{"formula": "Ba2AgGa", "sg": "R3m", "xc": "hybrid DFT (HSE06)", "formation energy [eV per atom]": -0.32}
{"formula": "B2NP", "sg": "P3m1", "case": "+3% biaxial strain in the (10-10) plane, other dimensions held", "xc": "DFT-LDA", "energy relative to the unstrained cell [meV/atom]": 28.39, "mean in-plane stress, positive in tension [GPa]": 17.03}
{"formula": "rhombohedral CsK₂Au₃Bi₂", "sg": "R3̄m", "case": "at the lattice parameters of CsRb₂Au₃Bi₂", "xc": "DFT (r2SCAN)", "calculated smallest direct gap [eV]": 1.244}
{"formula": "monoclinic Co₂FeCu₇", "sg": "Pm", "xc": "DFT (r2SCAN)", "net magnetic moment [μB per atom]": 0.65}
{"formula": "orthorhombic Cd₂Ag₃", "sg": "Immm", "case": "uniaxial strain ∥ [001]: -4.5%", "xc": "LDA (VWN)", "density of states within about 0.2 eV of the Fermi level [states/eV per atom]": 0.283}
{"formula": "rhombohedral PbMoF₆", "sg": "R3̄", "xc": "optB88-vdW", "net magnetic moment [μB per atom]": 0.25}
{"formula": "W2AuPd3", "sg": "Pmm2", "case": "+2.4% uniaxial strain along [001]", "xc": "DFT (r2SCAN)", "remark": "without LO-TO splitting", "highest zone-center phonon frequency [cm⁻¹]": 210}
{"formula": "rhombohedral KFePb₂O₆", "sg": "R3", "xc": "DFT (PBEsol)", "remark": "not the ground state", "lowest optical phonon at the zone centre (negative if imaginary) [cm⁻¹]": 78.43}
{"formula": "trigonal VMoSi₂C₄", "sg": "P3m1", "xc": "hybrid DFT (HSE06)", "lowest optical phonon at the zone centre (negative if imaginary) [cm⁻¹]": 94.84}
{"formula": "rhombohedral ordered Mg₀.₅Cd₀.₅S", "sg": "R3m", "case": "uniaxial strain ∥ [0001]: -0.5%", "xc": "WC", "volume [Å³ per atom]": 24.0}
{"formula": "CuAl4Si", "sg": "R-3m", "xc": "PET-OMAD-S (machine-learned potential)", "volume [Å³ per atom]": 16.6}
{"formula": "RbIrS2", "sg": "R3m", "case": "on the lattice of CsIrS2", "xc": "PET-OMAD-S (machine-learned potential)", "remark": "without LO-TO splitting", "highest zone-center phonon frequency [cm⁻¹]": 332}
{"formula": "cubic W", "sg": "Pm3̄n", "case": "uniaxial strain ∥ [110]: +1%", "expt.": "unstrained W (β, Pm-3n): band gap = 0 eV (a metal, no gap)", "xc": "BEEF-vdW", "calculated band gap [eV]": 0.00}
{"formula": "orthorhombic MoWB", "sg": "Cmcm", "xc": "r2SCAN+SOC", "density of states within about 0.2 eV of the Fermi level [states/eV per atom]": 0.384}
{"formula": "trigonal Nb₄V₃Mo₂", "sg": "P3̄m1", "xc": "DFT (r2SCAN)", "density [g/cm³]": 8.309, "mean distance to the nearest neighbour [Å]": 2.643, "lattice constant a [Å]": 4.509, "lattice constant c [Å]": 8.132, "mean distance from the V site to its first shell of neighbours [Å]": 2.873}
{"formula": "rhombohedral TiV₂TaC₄", "sg": "R3m", "xc": "SOGGA11", "formation energy [eV per atom]": -0.84}
{"formula": "tetragonal B₇NP₆", "sg": "I4̄m2", "case": "uniaxial strain ∥ [001]: -1.2%", "xc": "hybrid DFT (HSE06)", "volume [Å³ per atom]": 10.6}
{"formula": "DyIrSi3", "sg": "I4mm", "expt.": "ordered moment = 8.7 μB (for Dy, average moment, incommensurate modulated structure, 161Dy Mossbauer)", "xc": "DFT (PBEsol)", "density of states within about 0.2 eV of the Fermi level [states/eV per atom]": 1.612, "spin polarisation near the Fermi level [%]": -84.79, "largest spin moment on one atom [μB]": 4.660}
{"formula": "orthorhombic GaAl₂N₃", "sg": "Imm2", "case": "(001) in-plane biaxial strain of +2%", "expt.": "GaAl2N3 (alloy, P63mc): band gap = 4.87 eV (film, optical transmittance and reflectance)", "xc": "DD-r2SCANH", "calculated band gap [eV]": 5.09}
{"formula": "cubic AlSb", "sg": "Pa3̄", "expt.": "AlSb (F-43m): volume = 28.86 Å³/atom (diffraction)", "xc": "AM05", "volume [Å³ per atom]": 26.6}
{"formula": "Zn2CdHgSe4", "sg": "I-42m", "xc": "DFT (r2SCAN)", "remark": "doubtful", "mean electronic relative permittivity": 7.563, "long-wavelength refractive index (mean over directions)": 2.750}
{"formula": "rhombohedral Fe₂Se₃", "sg": "R3̄c", "xc": "DFT (PBEsol)", "remark": "without LO-TO splitting", "highest zone-center phonon frequency [cm⁻¹]": 294}
{"formula": "tetragonal Cu₄TiTe₄", "sg": "I4̄2m", "case": "uniaxial strain ∥ [110]: -0.75%", "xc": "DFT (r2SCAN)", "mean transverse strain [%]": 0.190}
{"formula": "orthorhombic SrScAgTe₃", "sg": "Cmcm", "xc": "MACE-MPA-0+D3(BJ) (machine-learned potential)", "volume [Å³ per atom]": 27.7}